{"compound": "MgGePAs", "space_group": "R3m", "method": "AM05", "density of states within about 0.2 eV of the Fermi energy [states/eV per atom]": 0.346, "mean Fermi velocity ⟨vF⟩ [10⁵ m/s]": 3.243}
{"compound": "wurtzite BN", "system": "C substitutional on N (C_N), substituted fraction x = 1/36", "method": "PBE", "lattice parameter along the a axis [angstrom]": 2.557, "lattice constant c [angstrom]": 4.233, "mean dopant–neighbour distance over the 4 closest atoms [angstrom]": 1.583, "change in average atomic volume [%]": 0.397}
{"compound": "alpha-Si₃N₄", "system": "neutral missing N atom (v_N) (site 3 of 4), 28-atom supercell", "method": "PBE", "remark": "doubtful: the moment doesn't fit the electron count, so bands are partly filled on this k-mesh", "total spin magnetic moment of the cell [μB]": 0.500, "maximum spin magnetic moment on a single atom [μB]": 0.091}
{"compound": "Pb₂Sn₂SeS₅", "system": "freestanding sheet", "method": "rev-vdW-DF2", "mixing energy relative to isostructural PbSnSe₃ and PbSnS₃ sheets [meV/atom]": 6.153}
{"compound": "In₂CO(11-20) surface", "space_group": "P3m1", "system": "7.4 Å slab", "method": "revPBE+D3(BJ)", "remark": "doubtful: it includes the strain energy of another functional's geometry", "E_surf [J/m²]": 1.15}
{"compound": "Ga2AlPAs2", "space_group": "Cm", "system": "(010) surface, 5.9 Å film", "method": "PBEsol", "E_vac − E_CBM [eV]": 5.03}
{"compound": "IrPtO₄", "space_group": "P-42₁m", "system": "Cl substitutional on O (Cl_O) (next to 1 Ir and 2 Pt), substituted fraction x = 1/16", "method": "PBE", "lattice parameter along the a axis [angstrom]": 4.639, "lattice constant c [angstrom]": 6.501, "mean dopant–neighbour distance over the 3 closest atoms [angstrom]": 2.228, "change in average atomic volume [%]": 4.682}
{"compound": "α-GeSe", "space_group": "Pnma", "system": "sheet, 3 layers", "method": "LAK", "E_vac − E_CBM [eV]": 3.46, "expt.": "GeSe (Pnma): electron affinity = 4.27 eV (ionisation energy less the band gap)"}
{"compound": "Na₂TaNbO₆", "space_group": "R3", "method": "PBE", "volume per atom [A^3/atom]": 12.3}
{"compound": "Fe₂ZrSi₂", "space_group": "I4/mmm", "method": "LDA", "density of states within about 0.2 eV of the Fermi energy [states/eV per atom]": 0.811}
{"compound": "Mg3SSeTe", "space_group": "P3m1", "system": "(11-20) surface, 8.6 Å film", "method": "r2SCAN", "E_vac − E_CBM [eV]": 3.11}
{"compound": "Si₅Ge₄Sn", "space_group": "Imm2", "system": "neutral missing Si atom (v_Si) (site 4 of 5), 50-atom supercell", "method": "r2SCAN+rVV10", "calculated energy gap between occupied and unoccupied states [eV]": 0.093}
{"compound": "Sn₂STe", "space_group": "R-3m", "system": "P substitutional on S (P_S), substituted fraction x = 1/7", "method": "r2SCAN", "lattice parameter along the a axis [angstrom]": 4.307, "lattice constant c [angstrom]": 20.84, "mean dopant–neighbour distance over the 6 closest atoms [angstrom]": 2.840, "change in average atomic volume [%]": -0.902}
{"compound": "HfNbN₂", "space_group": "P3m1", "system": "neutral missing N atom (v_N), 36-atom supercell", "method": "PBEsol", "density of states within about 0.4 eV of the Fermi energy [states/eV per atom]": 0.364}
{"compound": "NbP(110) surface", "space_group": "I4₁md", "system": "5.9 Å slab", "method": "TPSS", "remark": "doubtful: it includes the strain energy of another functional's geometry", "E_surf [J/m²]": 2.29}
{"compound": "NaSc₃HgSb₂As₂", "space_group": "Cmm2", "method": "revTPSS", "remark": "doubtful: it includes the strain energy of another functional's geometry", "enthalpy of mixing ΔH_mix from the P-43m end members NaSc₃HgSb₄ and NaSc₃HgAs₄ [meV/atom]": -1.244}
{"compound": "MoSeTe", "space_group": "P-3m1", "system": "freestanding sheet, 2-layer", "method": "rev-vdW-DF2", "E_vac − E_CBM [eV]": 4.59}
{"compound": "kieserite-type MgH₂SeO₅", "system": "Zn substitutional on Mg (Zn_Mg), substituted fraction x = 1/4", "method": "LDA", "calculated maximum gap around the Fermi energy [eV]": 3.275, "calculated energy gap between occupied and unoccupied states [eV]": 3.275}
{"compound": "HfZrS₄", "space_group": "P2/m", "system": "freestanding sheet, 1L", "method": "SevenNet-l3i5+D3(BJ) (machine-learned potential)", "E_form [eV atom⁻¹]": -1.57}
{"compound": "PtNiGeSi", "space_group": "P21/m", "system": "(010) surface, 7.1 Å film", "method": "r2SCAN", "density of states within about 0.2 eV of the Fermi energy [states/eV per atom]": 0.493}
{"compound": "Cd₅S₃Se₂", "space_group": "R3m", "system": "neutral missing Cd atom (v_Cd) (site 5 of 5), 30-atom supercell", "method": "PBE+D4", "remark": "doubtful", "total spin magnetic moment of the cell [μB]": 0.446, "maximum spin magnetic moment on a single atom [μB]": 0.125}
{"compound": "CaMgGe₄O₁₀", "space_group": "P1", "method": "MACE-MPA-0 (machine-learned potential)", "compression modulus [GPa]": 130}
{"compound": "Sn₃GeO₈", "space_group": "Pmmm", "system": "neutral missing Sn atom (v_Sn) (site 1 of 3), 24-atom supercell", "method": "PBEsol", "total spin magnetic moment of the cell [μB]": 4, "maximum spin magnetic moment on a single atom [μB]": 0.455}
{"compound": "TiS(11-20) surface", "space_group": "P-6m2", "system": "8.0 Å slab", "method": "PBE", "density of states within about 0.2 eV of the Fermi energy [states/eV per atom]": 0.903}
{"compound": "CoNiAl₂", "space_group": "P4/mmm", "method": "RPBE", "remark": "doubtful: it includes the strain energy of another functional's geometry", "E_form [eV atom⁻¹]": -0.59}
{"compound": "MgGeAs2", "space_group": "Pna21", "system": "(010) surface, 4.2 Å film", "method": "PBEsol", "E_vac − E_CBM [eV]": 4.12}
{"compound": "AlN(110) surface", "space_group": "F-43m", "system": "12.4 Å slab", "method": "HSE06", "calculated lowest direct bandgap [eV]": 4.289, "expt.": "AlN (F-43m): smallest direct gap = 5.93 eV (film, spectroscopic ellipsometry)"}
{"compound": "Cd₃ZnS₃Se", "space_group": "Ima2", "system": "neutral O interstitial (Oᵢ), vs. pure elements, 32 atoms/cell", "method": "r2SCAN", "remark": "doubtful: it includes the strain energy of another functional's geometry", "formation enthalpy [eV]": 0.11}
{"compound": "In₃P₂As(100) surface", "space_group": "I-4m2", "system": "4.3 Å slab", "method": "PBE+D3(BJ)", "E_vac − E_CBM [eV]": 3.61}
{"compound": "RhCo", "space_group": "P-6m2", "system": "(11-20) surface, 5.2 Å film", "method": "PBEsol", "E_surf [J/m²]": 2.76}
{"compound": "NbWSSe₃", "space_group": "P3m1", "system": "neutral missing Se atom (v_Se) (site 2 of 3), 24-atom supercell", "method": "optB88-vdW", "density of states within about 0.4 eV of the Fermi energy [states/eV per atom]": 0.474}
{"compound": "ScIrSi3", "space_group": "I4mm", "system": "(100) surface, 8.1 Å film", "method": "PBEsol", "density of states within about 0.2 eV of the Fermi energy [states/eV per atom]": 0.408}